Computed values

ZnAs (space group Pbca) was studied in vdW-DF-cx, where its calculated direct band gap equals 0.67 eV.

Within PBE+U, orthorhombic NdFeO₃ is found to have an E_f of -2.7 eV atom⁻¹. Experiment gives NdFeO3 (Pnma) a formation enthalpy of -1358 kJ/mol (298.15 K, solid-state electrochemical cells and DSC).

Within r2SCAN+rVV10, alpha-CaB₄O₇ is found to have an energy of cohesion of 6.79 eV atom⁻¹.

Within BLYP, orthorhombic BaZnOS (space group Cmcm, no. 63) is found to have an atomic volume of 21 Å³ per atom. Measurements on BaZnOS (Cmcm) find a volume of 19.47 Å³/atom (240 K, diffraction).

hexagonal RbSc(SeO₃)₂ (space group P6₃mc, no. 186) was studied in AM05, where its unit-cell parameter a equals 5.629 Å and its c-axis lattice parameter equals 12.669 Å. Experimentally, it has a = 5.593, c = 12.233 Å (298 K, diffraction).

orthorhombic RuGa₂ (space group Fddd, no. 70) was studied in RPBE, where its E_f equals -0.4 eV atom⁻¹. As measured, it has a formation enthalpy of -123 kJ/mol (give or take 0.017, by direct synthesis calorimetry).

Within DFT-r2SCAN, pyrite-type NiS₂ is found to have a μ_spin(Ni) of 1.31 Bohr magnetons. Measurements on it find an ordered moment of 1.17 μB (for Ni).

Within DFT-r2SCAN, β-K3AlF6 (space group I4/m) is found to have an atomic volume of 15 Å³ per atom.

Within r2SCAN+U, orthorhombic Ca₂CuO₃ (space group Immm, no. 71) is found to have a longitudinal sound speed of 7.17 km s⁻¹, a v_T of 4.08 km s⁻¹ and a characteristic Debye temperature Θ of 570 K. Experiment gives it a Debye temperature of 521 K (single crystal, calorimetric, heat capacity).

scheelite-type EuWO₄ was studied in revPBE+D3 (remark: D3 may have made this false), where its μ_spin(Eu) equals 6.61 Bohr magnetons and its μ_spin(W) equals 0.07 Bohr magnetons.

tetragonal Cd₁₂Ge₁₇B₈O₅₈ (space group P-4, no. 81) was studied in revPBE+D3, where its unit-cell parameter a equals 15.069 Å and its c-axis lattice parameter equals 4.739 Å. Experiment gives it a = 14.928, c = 4.697 Å (293 K, diffraction).

orthorhombic KY(TeO₃)₂ (space group Pnma, no. 62) was studied in MS2, where its E_f equals -2.0 eV atom⁻¹.